DFT results

InS (Pnnm), -1.6% biaxial strain in the (001) plane
functional: PBEsol+D3(BJ)
remark: doubtful: the result may owe much to the strain of another method's geometry
computed min. direct gap: 1.545 eV
experiment: unstrained InS (orthorhombic, Pnnm): smallest direct gap = 2.58 eV (single crystal, 10 K, optical absorption)

CsRbV2N4 (F-43m), -2% uniaxial strain along [110]
functional: HSE06
computed min. direct gap: 1.273 eV
energy relative to the unstrained structure: 2.936 meV/atom
longitudinal stress in uniaxial tension (+) or compression (−): -2.676 GPa

CsPb2F5 (I4/mmm), +1.6% uniaxial strain along [100]
functional: optB86b-vdW
computed min. direct gap: 3.704 eV

BaYSe2F (P4/mmm), -1% biaxial strain in the (001) plane
functional: PBEsol
computed min. direct gap: 1.728 eV

GaO (Imm2)
functional: revPBE0
computed min. direct gap: 3.584 eV

PdTeO3 (P21/m)
functional: evGW0@r²SCAN
computed min. direct gap: 2.334 eV

ZnS (P3m1), +2.4% biaxial strain in the (0001) plane, other dimensions held
functional: HSE06
computed min. direct gap: 3.147 eV
experiment: unstrained ZnS (cubic, F-43m): band gap = 3.68 eV (298 K)

Cu3VSe3Te (R3m), on the lattice of Cu3NbSe3Te
functional: DD-RSH-CAM
computed min. direct gap: 1.994 eV